In2GaAlO6 (space group Cm), +2% biaxial strain in the (001) plane, other dimensions held | PBE0@PBE | theoretical smallest direct gap 3.739 eV
antifluorite Mg2Ge (space group Fm-3m) | GW (G0W0 from PBE) | theoretical smallest direct gap 1.593 eV [experiment: smallest direct gap = 1.64 eV (antifluorite, E0 transition at k = 0, tentative assignment, electroreflectance)]
cubic potassium hexafluoronickelate (space group Fm-3m, #225) | HSEsol | theoretical smallest direct gap 4.129 eV
rhombohedral Y3AlO6 (space group R3, #146) | HSEsol | theoretical smallest direct gap 6.134 eV
monoclinic Al6PAs5 (space group Pm, #6), ε_biax = -4.5% in the (001) plane, all other strains zero | LDA | theoretical smallest direct gap 0.927 eV
tetragonal Cs2SrV4O12 (space group P4/mmm, #123) | HSE06 | theoretical smallest direct gap 4.159 eV
monoclinic KO3Cl | HSE06 | theoretical smallest direct gap 7.190 eV [experiment: band gap = 8.0 eV (reflection and photoemission yield spectra)]
hexagonal lanthanum gallate (space group P63/mmc, #194) | PBE0@PBE | theoretical smallest direct gap 4.788 eV [experiment: LaGaO3 (Pnma): band gap = 4.4 eV]
trigonal Ga2AlN3 (space group P3m1, #156), ε_biax = +1.5% in the (0001) plane, all other strains zero | PBEsol | theoretical smallest direct gap 2.200 eV [experiment: Ga2AlN3 (alloy, P63mc): band gap = 4.09 eV (film, photoluminescence peak)]
MgHgAl4O8 (space group F-43m) | PBEsol | theoretical smallest direct gap 2.432 eV
PbSnO3 (space group Amm2) | GW (G0W0 from PBE) | theoretical smallest direct gap 3.481 eV [experiment: PbSnO3 (Fd-3m): band gap = 2.8 eV (powder, UV-vis diffuse reflectance)]
BiInSb4Te9, isolated sheet, isotropic in-plane strain of -1.6% | HSE06@PBE | theoretical smallest direct gap 1.059 eV
Pb2ZrTiO6 (space group Amm2) | r2SCAN | theoretical smallest direct gap 2.663 eV
MgZnSeTe (space group Pmm2), +1.5% biaxial strain in the (001) plane, other dimensions held | HSE06 | theoretical smallest direct gap 2.169 eV
monoclinic ordered Ge0.2Si0.8C (space group Cm, #8), pressurized to 12 GPa | GFN1-xTB (tight binding) | theoretical smallest direct gap 2.564 eV
orthorhombic Cs2Pt3S2Se2 (space group Fmm2, #42), under biaxial strain of -2% in the (001) plane | HSE06@PBE | theoretical smallest direct gap 2.467 eV